Calculations on 1T-PtS2 with HSE06+D3 yield a volume of 18 Å³/atom. In experiments on it, the volume is 18.26 Å³/atom (diffraction).
Calculations on Sc2AsTe (R-3m, no. 166) (uniaxial strain ∥ [11-20]: +1%) with DFT-r2SCAN yield a lattice constant c of 19.99 Å, a density of 5.267 g/cm³, a mean distance to the nearest neighbour of 2.775 Å, a shortest distance from Sc to its first shell of neighbours of 2.704 Å, a longest distance from Sc to its first shell of neighbours of 2.998 Å and a mean transverse strain of -0.253 %.
Calculations on fluorite-type NiSi2 with GFN1-xTB (tight binding) (remark: without LO-TO splitting) yield a highest zone-center phonon of 188 cm-1.
Calculations on C8H6Se2 (P2_1/c, no. 14) (constrained to the C8H6S2 lattice) with HSE06+D3(BJ) yield a calculated band gap of 3.1 eV.
With DFT-r2SCAN, we obtain for LiFePb2O6 (I4/m) a magnetic moment of 0.2 μB/atom.
Calculations on intermetallic Ni5Al6 (Immm, no. 71) with EAM (force field) yield a lowest optical phonon at the zone centre (negative if imaginary) of 115.5 cm⁻¹.
With DFT-r2SCAN, we obtain for V5Ru4Ir (P4/mmm) a density of 10.44 g/cm³, a mean distance to the nearest neighbour of 2.577 Å, a lattice constant a of 2.897 Å, a lattice constant c of 16.14 Å and a mean distance from the Ir site to its 14 nearest neighbours of 2.852 Å.
With PET-OMAD-S (machine-learned potential), we obtain for Pb7Se5Te2 (R3m, no. 160) (remark: without LO-TO splitting) a highest zone-center phonon of 164 cm-1.
Calculations on ScAg3As2O8 (C2/m, no. 12) ((100) biaxial strain, ε = +0.8%) with DFT-PBEsol yield a volume of 13 Å³/atom.
With rVV10, we obtain for MnGeSe4 (C2/m, no. 12) (ferromagnetic) a density of states within about 0.4 eV of the Fermi level of 0.453 states/eV per atom, a spin polarisation near the Fermi level of -8.57 % and a largest spin moment on one atom of 2.756 μB.
Calculations on intermetallic Ta7Cr (I4/mmm, no. 139) with DFT-HSE06 yield a density of states within about 0.2 eV of the Fermi level of 1.012 states/eV per atom.
Calculations on RaAg2SiSe4 (I222, no. 23) with PET-MAD-S 1.6 (machine-learned potential) (remark: doubtful: it relaxed to a cell whose proportions differ from the given one's by over 8%) yield a bulk modulus of 43 GPa.